A thin film exposing the (010) face of ordered Mg₀.₅Hg₀.₅S (approximately 9 Å thick, indexed in the ordered unit cell, with Cd on the outermost Hg sites) was studied in PBEsol+U, where its IP equals 6.0 eV.
Within hybrid DFT (HSE06), V_Ni⁰ in Co₃Ni (space group P6₃/mmc) (supercell size: 24 atoms) (remark: doubtful: the cells may be in different spin or electronic states, so their differences needn't come from the stated change) is found to have a density of states within about 0.4 eV of the Fermi energy of 0.307 states/eV per atom, an electron spin polarization in an energy window around E_F of -36.97 %, a total magnetic moment per cell of 38.49 μB and a maximum local spin moment of 2.125 μB.
Within DFT (PBEsol), CdAl₄Sb₂As₂Se (space group Pm) is found to have a cell volume per atom of 26 Å³/atom.
Within optB88-vdW, the (001) CaAg₄P₂ surface (space group P4₂/mnm) (8.2 Å thick film) (remark: doubtful) is found to have a workfunction of 4.7 eV.
Within hybrid DFT (HSE06), the (001) Hf₂TiO₆ surface (space group P4₂/mnm) (14.0 Å thick film) is found to have a theoretical direct band gap of 4.006 eV.
V_W⁰ (site 1 of 2) in TaNbW₂Se₈ (space group P3m1) (supercell size: 36 atoms) was studied in DFT (PBEsol), where its density of states within about 0.4 eV of the Fermi energy equals 0.617 states/eV per atom.
Vanadium at the titanium position in Zr₃Ti₃GeSi₂ (space group P31m) (1 of 9 replaced) was studied in hybrid DFT (HSE06), where its density of states within about 0.4 eV of the Fermi energy equals 0.420 states/eV per atom.
Within vdW-DF3-opt1, a neutral La interstitial in Mg4La2NiAu (space group Amm2) (32-atom cell) is found to have a density of states within about 0.4 eV of the Fermi energy of 0.667 states/eV per atom.
Within r2SCAN+D3(BJ), Sn_Se in beta-gallium selenide (1 of 16 replaced) is found to have a cell length a of 3.743 angstrom, a lattice parameter c of 16.49 angstrom, an average distance from the dopant site to its 3 nearest neighbors of 2.779 angstrom and a volume change per atom of 1.770 %.
Within HISS, a thin film exposing the (110) face of TaRh₂Al (thickness of about 10 Å, with substitution of the outermost Al by Sn) is found to have a density of states within about 0.2 eV of the Fermi energy of 0.448 states/eV per atom.
Within DFT (r2SCAN), Zr₈Sn₂C₄SbAs (space group Imm2) is found to have an E_f of -1.0 eV/atom.
chalcopyrite MgSnSb₂ was studied in hybrid DFT (HSE06), where its cell volume per atom equals 35 Å³/atom.
Within DFT (r2SCAN), PdPtNi₂Si₂ (space group P2₁/m) is found to have an E_f of -0.7 eV/atom.
Within DFT (r2SCAN), a neutral Rh-on-Pd antisite in Fe4RhPd4 (space group I4/mmm) (27-atom cell) is found to have a density of states within about 0.4 eV of the Fermi energy of 0.697 states/eV per atom, an electron spin polarization in an energy window around E_F of -55.28 %, a total magnetic moment per cell of 45.89 μB and a maximum local spin moment of 3.333 μB.
Within hybrid DFT (HSE06), the (110) L10 VRh surface (15.3 Å thick film) (remark: doubtful: it includes the strain energy of another functional's geometry) is found to have a surface energy of 2.7 J/m2.
InGa2Al3Sb6 (space group R3) was studied in mBJ, where its m_e* equals 0.09 m₀.
Within SCAN, HfSb₃ (space group Cmcm) is found to have a density of states within about 0.4 eV of the Fermi energy of 0.387 states/eV per atom.
Measurements on undoped CuCNS (P63mc) find a band gap of 3.6 eV. Within HISS, Se_C in CuCNS (space group P6₃mc) (1 of 8 replaced) is found to have a theoretical widest band gap in the vicinity of the Fermi level of 1.753 eV and a theoretical E_LUMO − E_HOMO of 1.741 eV.
diphosphorus trisulfide (space group Pmn2₁) was studied in HSE06+D3, where its cell length a equals 10.58 angstrom, its unit-cell parameter b equals 5.322 angstrom, its lattice parameter c equals 4.554 angstrom, its density ρ equals 2.047 g/cc, its mean distance to the closest neighbouring atom equals 2.111 angstrom and its mean interlayer spacing ⟨d⟩ equals 5.322 angstrom.
Within rev-vdW-DF2, the (10-10) surface of RhPdO2 (space group R-3m) (5.2 Å film) (remark: doubtful: it includes the strain energy of another functional's geometry) is found to have a surface energy of 1.8 J/m2.
V_Na⁰ in NaTaN₂ (space group I4̄2d) (supercell size: 32 atoms) was studied in DFT (r2SCAN), where its theoretical widest band gap in the vicinity of the Fermi level equals 3.014 eV and its theoretical E_LUMO − E_HOMO equals 0.000 eV.
the (100) Ti₂Ru surface (space group I4/mmm) (4.6 Å thick film) was studied in vdW-DF-cx, where its workfunction equals 3.2 eV.
V_N⁰ (next to 1 Mo and 3 W) in WMo₂AlN₄ (space group P3m1) (supercell size: 32 atoms) was studied in DFT (PBEsol), where its density of states within about 0.4 eV of the Fermi energy equals 0.490 states/eV per atom.
the (101) MgSc₄Al₅ surface (space group P4/mmm) (9.3 Å thick film) was studied in DFT (PBEsol), where its workfunction equals 3.6 eV.
Within DFT (PBEsol), the (100) surface of FeSb2O6 (space group P42/mnm) (4.7 Å film) is found to have a surface energy of 1.1 J/m2.
Within DFT (r2SCAN), Ag₂TaPO₆ (space group C2/m) is found to have a m_e* of 0.57 m₀.
WFePd₆ (space group P4/mmm) was studied in r2SCAN+rVV10, where its density of states within about 0.4 eV of the Fermi energy equals 0.707 states/eV per atom, its electron spin polarization in an energy window around E_F equals -37.82 % and its maximum local spin moment equals 3.541 μB.
Within PET-OMat-S (machine-learned potential), Rh_Nb in Nb₃Se₄ (space group P6₃/m) (1 of 12 replaced) is found to have a substitutional energy of 1.6 eV.
the (110) Hf₅In surface (space group P4/mmm) (4.4 Å thick film) was studied in DFT (r2SCAN), where its workfunction equals 4.1 eV.
V_Co⁰ in WMoIr₃Co₃ (space group P6̄m2) (supercell size: 24 atoms) was studied in PBEsol+DMFT, where its largest lasting magnetic moment of any d shell in the paramagnetic regime equals 0.384 μB and its max. instantaneous d moment equals 1.768 μB.
Rb2ReCl6 (space group Fm-3m) was studied in hybrid DFT (HSE06) (remark: not the ground state), where its magnetization M equals 0.3 μ_B/atom.
W substituting for Cr in MoCr4Pt (space group F-43m) (1 in 16) was studied in DFT (r2SCAN), where its density of states within about 0.4 eV of the Fermi energy equals 0.881 states/eV per atom.